formula & symmetry & method & remark & result & expt. \\
\hline
yttrium nickel silicide (YNi$_{2}$Si$_{2}$) & #129 & r2SCAN & - & energy of formation -0.87 eV/atom & - \\
Eu-Pd-Cu compound Eu$_{2}$Pd$_{5}$Cu & #123 & r2SCAN+U, with Eu²⁺ and U = 5 eV & - & position of the lowest empty 4f level by r2SCAN+U 9.3 eV; position of the highest filled 4f level by r2SCAN+U -0.5 eV & - \\
NiH$_{2}$F$_{4}$ & #43 & HSE06 & - & calculated least direct gap 6.46 eV; density 3.17 g/cm³ & - \\
sodium iron oxide (Na$_{3}$Fe$_{5}$O$_{8}$) & #81 & r2SCAN+rVV10 & - & net moment 0.19 μB/atom & - \\
zinc bromide (ZnBr$_{2}$) & #186 & r2SCAN+rVV10 & - & density 5.00 g/cm³; energy above competing phases 42 meV/atom; cohesive energy 2.52 eV/atom & ZnBr2 (I41/acd): density 4.2 g/cm³ (298 K), cohesive energy 2.36 eV per atom (heats of formation) \\
LiRh2Pb & Fm-3m & r2SCAN & - & energy of formation -0.27 eV/atom & - \\
potassium iridium selenide (KIrSe$_{2}$) & #166 & r2SCAN+rVV10 & - & net moment 0.00 μB/atom & - \\
Li-Cu-Pb compound Li$_{2}$CuPb & #216 & r2SCAN & - & density 7.24 g/cm³; energy above competing phases 44 meV/atom; cohesive energy 2.70 eV/atom; states at Fermi level 0.25 per eV per atom & - \\
SrBiO2Cl & Cmcm & r2SCAN+U & - & energy of formation -2.29 eV/atom & - \\
NaHSO$_{4}$ & #9 & r2SCAN+rVV10 & - & density 2.41 g/cm³; energy above competing phases 9 meV/atom; cohesive energy 4.21 eV/atom & NaHSO4 (P-1): density 2.43 g/cm³ (298 K), cohesive energy 651.4 kcal/mol (standard atomization enthalpy) \\
Li$_{2}$CaSiO$_{4}$ & #121 & r2SCAN+U & - & volume 10.2 Å³/atom & volume 10.33 Å³/atom (diffraction) \\
CoSiO$_{3}$ & #15 & r2SCAN+U & - & largest atomic moment 2.63 μB; magnetisation 0.00 T; lead of parallel spins over the best other order -3 meV per magnetic atom & - \\
La2Cu2O5 & C2/c & r2SCAN & - & calculated band gap 1.04 eV & - \\
K2Be5H12 & P1 & r2SCAN & - & energy of formation -0.20 eV/atom & - \\
Ba-Pt-Be compound BaPt$_{2}$Be$_{2}$ & #139 & PBE & - & net moment 0.00 μB/atom & - \\
Rb2ZrF6 & Fm-3m & r2SCAN0 & - & volume 19.0 Å³/atom & Rb2ZrF6 (P-3m1): volume 17.60 Å³/atom (diffraction) \\
EuTl3 & P63/mmc & r2SCAN & - & volume 31.1 Å³/atom & EuTl3 (Pm-3m): volume 26.26 Å³/atom (diffraction) \\
LaRh3Ga2 & P6/mmm & r2SCAN & - & bulk modulus 153 GPa & - \\
lutetium silver copper sulfide (LuAgCu$_{4}$S$_{4}$) & #14 & HSE06 & - & volume 16.8 Å³/atom & - \\
potassium calcium iodide (KCaI$_{3}$) & #63 & vdW-DF-cx & - & density 3.90 g/cm³; energy above competing phases -8 meV/atom & density 3.81 g/cm³ \\
C14 NbCo2 & P63/mmc & r2SCAN & - & calculated band gap 0.00 eV & NbCo2 (MgCu2 type, Fd-3m): band gap 0 eV (a metal, no gap) \\
barium fluoride (BaF$_{2}$) & #129 & PBE & - & density 5.16 g/cm³; energy above competing phases 76 meV/atom; cohesive energy 5.22 eV/atom & BaF2 (fluorite, Fm-3m): density 4.886 g/cm³ (298 K, X-ray density), cohesive energy 5.29 eV per atom \\
cesium potassium indium bromide (Cs$_{2}$KInBr$_{6}$) & #225 & HSE06 & - & calculated band gap 3.77 eV & - \\
lanthanum lutetium hafnium oxide (La$_{5}$Lu$_{3}$Hf$_{8}$O$_{28}$) & #155 & r2SCANh & - & calculated least direct gap 5.32 eV; calculated band gap with spin-orbit coupling 5.24 eV; density 8.52 g/cm³; energy above competing phases 33 meV/atom & - \\
Tb2Mg3Ni2 & Cmmm & PBE & 4f levels left out & calculated band gap 0.00 eV & - \\
Li$_{2}$SrSiS$_{4}$ & #121 & HSE06 & - & calculated band gap 3.78 eV & band gap 3.94 eV (powder, 295 K, diffuse reflectance) \\
BiCrO3 & Pnma & the learned potential PET-OMATPES & - & height above the crystal of the lowest other structure found, as a learned potential alone relaxes both 0.0 meV per atom & - \\
CaIBr & #87 & r2SCAN & - & volume 41.8 Å³/atom & - \\
Ta$_{3}$SeI$_{7}$ & #156 & r2SCAN+D3 & - & calculated excess of a free layer's least direct gap over its band gap 0.00 eV; depth of a free layer's highest filled level below the vacuum's 5.11 eV; step in the vacuum level across a free layer 0.92 eV; calculated excess of a free layer's band gap over the crystal's 0.18 eV; net moment of a free layer 0 μB per nm² & - \\
calcium phosphide (CaP$_{3}$) & #2 & r2SCAN & - & energy of formation -0.75 eV/atom & - \\
yttrium iron palladium oxide (Y$_{4}$Fe$_{3}$PdO$_{12}$) & #14 & r2SCAN & - & energy of formation -2.64 eV/atom & - \\
lutetium silver selenide (LuAgSe$_{2}$) & #166 & r2SCAN & - & volume 24.6 Å³/atom & - \\